Simulation summary

Measurements on NbS2 (R3m) find a = 3.329, c = 17.91 Å (3-layer polytype) and a density of 4.4 g/cm³ (rhombohedral, 298 K). Within r2SCAN+D3(BJ), 3R-NbS2 in R3m is found to have an a-axis lattice constant of 3.333 Å, a c of 18.19 Å, a mass density of 4.471 g/cc, a mean NN distance of 2.472 Å and an average interlayer spacing of 6.063 Å.

In the lab, BaMnO3 (P63/mmc) shows a volume of 13.54 Å³/atom (diffraction). 2H-BaMnO₃ in P6₃/mmc, #194 was studied in DFT (PBEsol) (remark: not the ground state), where its volume equals 13.5 Å3/atom.

Within DFT (PBEsol), a neutral Pt-on-Y antisite defect in YPtBi in R3m, #160 (under -1.5% of biaxial strain in the (111) plane, 24-atom cell) is found to have a mean radial displacement of the defect's first coordination shell (positive outward) of -0.070 Å and a maximum atomic displacement in the host lattice of 0.133 Å.

Within optB86b-vdW, a sheet of MgAu₂SiS₄ in Pmn2₁, #31 (2 layers) (remark: doubtful: it includes the strain energy of another functional's geometry) is found to have a cleavage energy of 0.42 J/m^2.

Within TPSS, a substitutional Br impurity at the Se site in NbWS₂Se₂ in P-6m2, #187 (12.5% Br) (remark: doubtful) is found to have a density of electronic states g(E) within roughly 0.4 eV on either side of the Fermi level of 0.297 states/eV per atom.

Within r2SCAN+rVV10, the (110) surface of Heusler MnCo2Si in Fm-3m (7.9 Å film) is found to have a density of electronic states g(E) within roughly 0.2 eV on either side of the Fermi level of 0.468 states/eV per atom, a spin polarization near the Fermi level of 27.62 % and a max. atomic spin moment ms of 3.592 μB.

A sheet of 2H beta-GaSe (1 layer) was studied in r2SCAN+D4, where its hole effective mass (harmonic mean over directions) equals 2.702 m0.

Within DFT (PBE), IrNi2Cu2Al5 in Cm is found to have a ΔHf of -0.49 eV atom⁻¹.

Within WC, a substitutional Ag impurity at the Pd site in Hf₂PdAl₃ in R-3m, #166 (1 in 4) is found to have a density of electronic states g(E) within roughly 0.4 eV on either side of the Fermi level of 0.783 states/eV per atom.

perovskite LaLuO₃(001) surface (8.7 Å film) was studied in DFT (PBEsol), where its electron affinity equals 1.93 eV.

Measurements on Mo0.5W0.5Se2 (monolayer, P63/mmc) find an optical gap of 1.57 eV (monolayer, 300 K, photoluminescence). Within PBE0@PBE, WMoSe₄ in Pmma, #51 is found to have a computed electronic band gap of 1.88 eV.

Within DFT (PBE), HfNb₃N₄ in Imm2, #44 is found to have an a-axis lattice constant of 3.018 Å, a b-axis lattice constant of 11.09 Å, a c of 5.235 Å, a mass density of 9.724 g/cc, a mean NN distance of 2.211 Å and a closest atom–atom distance of 2.201 Å.

Within DFT (PBEsol), TiNbRu₄Al₂ in R-3m, #166 (remark: without LO-TO splitting) is found to have an ω_max(Γ) of 323 1/cm.

Within DFT-LDA, a substitutional P impurity at the Se site (site 3 of 3) in a sheet of W₂MoS₃Se₃ (11.1% P) (remark: doubtful: the moment doesn't fit the electron count, so bands are partly filled on this k-mesh) is found to have a total spin moment per cell of 0.584 μB and a max. atomic spin moment ms of 0.077 μB.

A neutral Si-on-Cr antisite defect in a sheet of CrSiTe₃ (30-atom cell) was studied in HSEsol, where its total spin moment per cell equals 14 μB and its max. atomic spin moment ms equals 3.440 μB.

As measured, CsBr (Pm-3m) has an ionisation energy of 7.29 eV (photoelectric threshold). The (110) surface of CsCl-type CsBr in Pm-3m (9.0 Å film) was studied in SCAN, where its ionization potential equals 5.43 eV.

PtNiSi₂(010) surface in Pmn2₁, #31 (10.8 Å film) was studied in WC, where its density of electronic states g(E) within roughly 0.2 eV on either side of the Fermi level equals 0.328 states/eV per atom.

The (111) surface of fluorite-type PtSn2 in Fm-3m (3.7 Å film) was studied in WC, where its surface energy equals 0.82 J/m^2.

Within optB86b-vdW, GaAlPSb in P222₁, #17 is found to have a hole effective mass (harmonic mean over directions) of 0.158 m0.

Within DFT-LDA, a sheet of ZrS2 in P63mc (2 layers) is found to have a cleavage energy of 0.25 J/m^2.

A neutral Se-on-Hg antisite (site 2 of 3) in Hg3Zn2SeTe4 in Cm (30-atom cell) was studied in DFT (PBEsol), where its mean radial displacement of the defect's first coordination shell (positive outward) equals 0.009 Å and its maximum atomic displacement in the host lattice equals 0.624 Å.

Within PBE+D3, Mg₂SnSiN₄(100) surface in I-4, #82 (7.1 Å film) (remark: doubtful: it includes the strain energy of another functional's geometry) is found to have a surface energy of 3.08 J/m^2.

Within HSE06 hybrid DFT, the (110) surface of diaspore (HAlO2) in Pnma (5.5 Å film) (remark: doubtful: the cells may differ in a second way, such as a distortion that only some of them made, so their differences needn't come from the stated change) is found to have an ionization potential of 8.21 eV.

Within DFT (PBE), a substitutional Ir impurity at the Pt site (next to 3 Co and 9 Pt) in CoPt₃Cu₂ in P3m1, #156 (16.7% Ir) is found to have a density of electronic states g(E) within roughly 0.4 eV on either side of the Fermi level of 0.827 states/eV per atom, a spin polarization near the Fermi level of -23.53 %, a total spin moment per cell of 4.123 μB and a max. atomic spin moment ms of 1.883 μB.